Computed values

r²SCAN+rVV10 run on Zn2SiTe4 (I-42m) finished: crystal density = 5.30 g cm⁻³, energy above the lowest-energy combination of other phases = 13 meV/atom, cohesive energy (E_coh) = 2.91 eV per atom
DFT-r2SCAN run on Zr2TiSnO8 (P2), (111) surface finished: specific surface energy = 1.4 J/m²
DFT-r2SCAN run on monoclinic SrAlF5 (strontium pentafluoroaluminate) (P21/c, No. 14) finished: particle elongation (Gibbs–Wulff construction) = 1.3, flatness of the crystal's equilibrium form = 1.27, largest {hkl} Wulff area fraction = 41 %, weighted surface energy of the Wulff shape = 0.489 J/m², nanoparticle formation energy (size 5 nm) = -3.999 eV per atom, sphericity of the Wulff shape = 0.81
r²SCAN+D4 run on trigonal BiGeTe3 (P-31m, No. 162) finished: magnetization M = 0.0 μB per atom
DFT-r2SCAN run on monoclinic NaAu9Zn3 (C2/m, No. 12) finished: crystal density = 14.37 g cm⁻³, energy above the lowest-energy combination of other phases = 12 meV/atom, cohesive energy (E_coh) = 3.00 eV per atom, total density of states (TDOS) at EF = 0.26 per eV per atom
DFT-r2SCAN run on orthorhombic TmAlSi (Cmcm, No. 63) (remark: 4f moments left out) finished: magnetization M = 0.0 μB per atom
HSE06, as a correction to r²SCAN+rVV10 run on orthorhombic PbLaCuS3 (Pnma, No. 62), (001) surface plane (remark: from the mean of two faces 0.3 eV apart) finished: E_vac − E_VBM (HSE06) = 5.55 eV, electron affinity χ of the lowest-energy surface calculated with HSE06 = 3.22 eV
DFT-r2SCAN run on NdFe2SiC (Cmcm) finished: volume per atom = 14 Å³ per atom
DFT-PBEsol run on Nb5Te4 (I4/m), (100) surface finished: specific surface energy = 0.6 J/m²
DFT-r2SCAN run on NbMoB (Cmcm) finished: E_f = -0.4 eV per atom
an optimally tuned hybrid (PBE-based) run on tetragonal CuMg2InTe4 (I-42m, No. 121) finished: tuned percentage of short-range HF exchange = 34.4 %, mean-square spread of the Wannier orbital chosen for optimal tuning = 7.70 Å²
DFT-r2SCAN run on tetragonal LiRu2B2 (P4/mbm, No. 127) finished: volume per atom = 10 Å³ per atom
HSEsol run on AgZnInTe3 (Cm) finished: computed min. direct gap = 0.98 eV, computed SOC-corrected band gap = 0.82 eV, crystal density = 5.97 g cm⁻³, energy above the lowest-energy combination of other phases = 14 meV/atom
r²SCAN+rVV10 run on CaPdBi (Pnma) finished: bulk elastic modulus = 69 GPa
DFT-HSE06 run on monoclinic NaNbS6 (Cc, No. 9) finished: computed Eg = 2.5 eV
DFT-r2SCAN run on hexagonal Hf3Nb2Ge3 (P63/mcm, No. 193) finished: magnetization M = 0.0 μB per atom
r²SCAN+D4 run on trigonal Bi4GeTe7 (P-3m1, No. 164) finished: volume per atom = 34 Å³ per atom
r²SCAN+rVV10 run on orthorhombic Ba2Sn3Sb6 (Pnma, No. 62) finished: volume per atom = 34 Å³ per atom
DFT-r2SCAN run on monoclinic Hf3ZrO (Cm, No. 8) finished: magnetization M = 0.0 μB per atom
DFT-r2SCAN run on orthorhombic CaAl2 (Imma, No. 74) finished: volume per atom = 23 Å³ per atom; vs expt.: CaAl2 (Fd-3m): volume = 21.49 Å³/atom (diffraction)
DFT-HSE06 run on monoclinic CsLaW2O8 (cesium lanthanum double tungstate) (C2/c, No. 15) finished: computed Eg = 5.4 eV
DFT-HSE06 run on trigonal Cd(OCN)2 (P-3m1, No. 164) finished: computed Eg = 5.1 eV
r²SCAN+rVV10 run on ZrGa2 (I41/amd), (116) surface finished: vacuum work function = 4.3 eV
DFT-r2SCAN run on hexagonal Ti2Mn3Ge (P63/mmc, No. 194) finished: volume per atom = 14 Å³ per atom